Calculated properties

With PBEsol+SOC, we obtain for MoAu$_{6}$Zn [P4/mmm, tetragonal] (remark: doubtful: a missing or small moment may come from starting with too little spin, or none) a net spin moment of 0.00 Bohr magnetons per atom.

With r2SCAN, we obtain for Mn$_{2}$CoGa [F-43m, cubic] (remark: doubtful: the run may have ended in a false, metastable or unconverged electronic or spin state) a net spin moment of 2.00 Bohr magnetons per atom. As measured, it has a saturation moment per atom of 0.5125 μB (polycrystal, 5 K, SQUID VSM magnetisation).

Calculations on CoPtCu$_{10}$ [C2/m, monoclinic] with WC yield a net spin moment of 0.10 Bohr magnetons per atom.

With rev-vdW-DF2+SOC, we obtain for Sr$_{2}$K$_{2}$NiO$_{2}$Te$_{2}$ [I4/mmm, tetragonal] (remark: not the ground state) a net spin moment of 0.15 Bohr magnetons per atom.

Calculations on Mn$_{3}$ZnS$_{2}$Te$_{2}$ [Pm, monoclinic] (+1.2% shear deformation between [001] and [010]) with HSE06 yield a net spin moment of 0.00 Bohr magnetons per atom.

With r²SCAN+rVV10, we obtain for Ba$_{2}$CuNiO$_{4}$ [C2/m, monoclinic] a net spin moment of 0.12 Bohr magnetons per atom.

Calculations on rhombohedral NiF3 [R-3c] with HSE12s yield a net spin moment of 0.25 Bohr magnetons per atom.

With r2SCAN, we obtain for Sr2RuInO6 [Fm-3m] (remark: not the ground state) a net spin moment of 0.30 Bohr magnetons per atom.

Calculations on MnPtNi4 [Cmmm] (-0.75% uniaxial strain along [100]) with HSE12s yield a net spin moment of 1.44 Bohr magnetons per atom.

Calculations on D022 VPd3 [I4/mmm] (+2% biaxial strain in the (001) plane, other dimensions held) with AM05+SOC yield a net spin moment of 0.15 Bohr magnetons per atom.

With HSE06, we obtain for 1T-manganese diselenide [P-3m1, trigonal] a net spin moment of 1.00 Bohr magnetons per atom. Experimentally, MnSe2 (P-3m1) has a saturation moment per atom of 1.3 μB (monolayer, film, approximate, MBE-grown on GaSe-seeded GaAs).

Calculations on MnZn$_{5}$ [Cmmm, orthorhombic] with r2SCAN yield a net spin moment of 0.55 Bohr magnetons per atom.